{"compound": "Ga2AlP3", "space_group": "P3m1", "method": "DFT-PBE", "a-axis length [Å]": 3.893, "c [Å]": 9.533}
{"compound": "Sc3Al2N5", "space_group": "C2/m", "method": "TPSS", "remark": "doubtful: it includes the strain energy of another functional's geometry", "formation energy [eV/atom]": -1.6}
{"compound": "hexagonal-diamond Ge", "system": "(11-20) surface, H-passivated thin film, t = 12.0 Å", "method": "DFT-PBEsol", "IP [eV]": 4.3}
{"compound": "Nb2WMo2", "space_group": "C2/m", "system": "(100) surface, 13.0 Å film", "method": "revPBE", "average DOS within approximately ±0.2 eV of the Fermi level [states/eV per atom]": 0.656}
{"compound": "aluminum hafnium vanadium oxide AlHf2VO8", "space_group": "I-4, tetragonal", "system": "neutral Hf vacancy defect (site 1 of 2), 24-atom host supercell", "method": "vdW-DF-cx", "computed maximum gap around the Fermi energy [eV]": 1.536, "computed electronic gap between occupied and empty levels [eV]": 0.000}
{"compound": "vanadium silicide VSi2", "space_group": "Fddd, orthorhombic", "system": "(001) surface, thickness t = 12.5 Å", "measured": "bulk VSi2 (P6222): band gap = 0 eV (a metal, no gap)", "method": "DFT (LDA)", "computed electronic band gap [eV]": 0.0}
{"compound": "Hg2Zn3S4Se", "space_group": "R3m, rhombohedral", "method": "PET-OMAD-S (machine-learned potential)", "bulk modulus [GPa]": 65}
{"compound": "HfZr2SiO8", "space_group": "I-4, tetragonal", "system": "neutral O vacancy defect (3-fold site), 24 atoms per supercell, pure elements as reference", "method": "SevenNet-l3i5 (machine-learned potential)", "defect formation enthalpy ΔHf [eV]": 6.3}
{"compound": "gallium antimonide GaSb", "system": "(110) surface, thickness t = 4.4 Å", "measured": "electron affinity = 4.06 eV (single crystal, (110) face, photoelectric threshold minus gap)", "method": "DFT-PBE", "EA [eV]": 3.9}
{"compound": "alpha-SnSe", "space_group": "Pnma", "system": "sheet, 4 layers", "measured": "SnSe (alpha phase monolayer, staggered black-phosphorus type, Pnma): band gap = 2.12 eV (monolayer, film, 4.2 K, scanning tunneling spectroscopy)", "method": "HSE06@PBE", "computed electronic band gap [eV]": 1.1}
{"compound": "wurtzite CuCl", "system": "(10-10) surface, thickness t = 6.6 Å", "method": "PET-MAD-S 1.6 (machine-learned potential)", "surface energy γ [J/m²]": 0.1}
{"compound": "Li3Ga2 intermetallic", "space_group": "R-3m, rhombohedral", "system": "(0001) surface, thickness t = 9.2 Å", "method": "DFT-PBE", "surface energy γ [J/m²]": 1.6}
{"compound": "Li7Pb2 intermetallic", "space_group": "Cmmm, orthorhombic", "system": "Sb on the Pb site (next to 13 Li and 1 Pb), site fraction 1/8", "method": "PW91", "substitution energy [eV]": -1.2}
{"compound": "Sc4Y2AlGaN8", "space_group": "Fmmm, orthorhombic", "method": "DFT-PBEsol", "average volume per atom [Å³/atom]": 11}
{"compound": "niobium tungsten molybdenum sulfide NbW2MoS8", "space_group": "P3m1, trigonal", "system": "neutral S vacancy defect (site 7 of 8), 36 atoms per supercell, pure elements as reference", "method": "rev-vdW-DF2", "defect formation enthalpy ΔHf [eV]": 3.3}
{"compound": "Ti2CN", "space_group": "R-3m, rhombohedral", "system": "(11-20) surface, thickness t = 6.0 Å", "method": "DFT (LDA)", "workfunction [eV]": 3.9}